First-principles data

- Cs2SnBrCl3I2 (No. 42): HSE06 hybrid DFT atomic volume 39.3 Å³/atom
- Sr4MgZn3Ge4 (C2/c): PET-OMat-S (machine-learned potential) atomic volume 25.8 Å³/atom
- Pb5ZnSe5Te (No. 143): PET-OMat-S (machine-learned potential) atomic volume 36.5 Å³/atom
- Sn3GeSe4 (R3m): DFT (PBEsol) atomic volume 25.8 Å³/atom
- Mg2Sc6O (No. 225): MACE-MPA-0 (machine-learned potential) atomic volume 21.1 Å³/atom
- ZrTi3B2 (No. 2), biaxial ε∥ = +1.5%, (100) plane: r2SCAN+D3(BJ)-ATM atomic volume 14.1 Å³/atom
- ScIr2Cd (No. 225): optB86b-vdW atomic volume 16.6 Å³/atom
- Pb4CdTe5 (No. 12), at a pressure of 3 GPa: r2SCAN meta-GGA atomic volume 31.5 Å³/atom
- Mo2VSi2 (P4/mbm), -1.2% biaxial strain in the (001) plane: PET-MAD-S 1.6 (machine-learned potential) atomic volume 13.7 Å³/atom
- NbPtSe3Te (No. 8): rev-vdW-DF2 atomic volume 23.2 Å³/atom
- CV2 (No. 164), biaxial ε∥ = +1%, (11-20) plane: DFT (PBEsol) atomic volume 10.7 Å³/atom [measured: unstrained CV2 (Pbcn): volume = 10.99 Å³/atom (diffraction)]
- GdCoGe3 (No. 107): r2SCAN meta-GGA atomic volume 17.6 Å³/atom
- MgHfPd2 (No. 225): SCAN atomic volume 16.5 Å³/atom
- AgC2N3 (No. 62), at a pressure of 6 GPa: HSE06 hybrid DFT atomic volume 12.4 Å³/atom [measured: AgC2N3 (Pnma) at ambient pressure: volume = 14.53 Å³/atom (diffraction)]
- ZrMn6GaGe5 (No. 187): SevenNet-0 (machine-learned potential) atomic volume 14.2 Å³/atom
- La2ScSn2 (No. 71): DFT (PBEsol) atomic volume 29.5 Å³/atom
- wurtzite-stannite Ag2HgSnSe4: PET-OMAD-S+D3(BJ) (machine-learned potential) atomic volume 26.3 Å³/atom [measured: volume = 27.13 Å³/atom (diffraction)]
- CdAl4Sb4Se (R3m), -1.2% uniaxial strain along [11-20]: PET-MAD-S 1.6+D3(BJ) (machine-learned potential) atomic volume 28.7 Å³/atom
- Au5SbS4 (P-1): r2SCAN meta-GGA atomic volume 22.2 Å³/atom
- 2H-BaNiO3 (No. 194), biaxial ε∥ = -2%, (11-20) plane: r2SCAN meta-GGA atomic volume 12.9 Å³/atom [measured: unstrained BaNiO3 (P63/mmc): volume = 13.20 Å³/atom (diffraction)]
- Nb2Se3 (P21/m), +1.2% biaxial strain in the (100) plane: DFT (PBEsol) atomic volume 19.7 Å³/atom [measured: unstrained Nb2Se3 (P21/m): volume = 20.02 Å³/atom (diffraction)]
- TaHf5O12 (C2/m): PET-OMat-S (machine-learned potential) atomic volume 12.6 Å³/atom
- ScGaAl2N4 (No. 12): r2SCAN meta-GGA atomic volume 9.4 Å³/atom
- Ti2NbTe4 (No. 12), biaxial ε∥ = +1.5%, (001) plane: DFT (PBEsol) atomic volume 23.5 Å³/atom